Computed values

Compound  Symmetry  System  Functional  Remark  Result  observed
B1 cesium fluoride  -  -  DFT (LDA)  without LO-TO splitting  highest zone-center phonon 139 cm⁻¹  CsF (Fm-3m): highest zone-centre phonon 127 cm⁻¹ (film, far-infrared transmission)
Ca4SO3  Pm-3m  -  PET-OMAD-S (machine-learned potential)  -  bulk modulus 86 GPa  -
B2 IrAl  Pm-3m  external pressure of 8 GPa  PET-MAD-S 1.6 (machine-learned potential)  -  volume 13.0 Å³ per atom  -
InAlPAs  P3m1  +1.2% biaxial strain parallel to (0001)  PET-MAD-S 1.6 (machine-learned potential)  -  energy relative to the unstrained cell 3.247 meV/atom; mean in-plane stress, positive in tension 1.760 GPa  -
α-lithium metaaluminate  -  -1.5% uniaxial deformation along [0001]  PET-OMat-S (machine-learned potential)  without LO-TO splitting  highest zone-center phonon 701 cm⁻¹  -
cubic Laves phase MgCu2  -  -  DFT-PBEsol  -  volume 13.9 Å³ per atom  volume 14.42 Å³/atom (diffraction)
TaIrCu2  P4/mmm  -  DFT-PBEsol  -  density 15.10 g/cm³; mean distance to the nearest neighbour 2.624 Å; lattice constant a 3.710 Å; lattice constant c 3.996 Å; mean distance from the Cu site to its 12 nearest neighbours 2.692 Å  -
B2 RuGa  Pm-3m  -  PW91  -  bulk modulus 203 GPa  -
Ni3Pb2S2  R-3m  -  DFT (LDA)  -  volume 16.4 Å³ per atom  volume 17.51 Å³/atom (diffraction)
rock-salt PbSe  Fm-3m  -  GFN1-xTB (tight binding)  -  volume 26.0 Å³ per atom  volume 28.45 Å³/atom (120 K, diffraction)
rock-salt scandium mononitride  Fm-3m  +0.75% biaxial strain parallel to (001)  WC  -  volume 11.3 Å³ per atom  unstrained ScN (Fm-3m): volume 10.94 Å³/atom (diffraction)
w-BN  P63mc  +2% biaxial strain in the (10-10) plane  non-SCC DFTB (tight binding)  -  lowest optical phonon at the zone centre (negative if imaginary) 446.3 cm⁻¹  -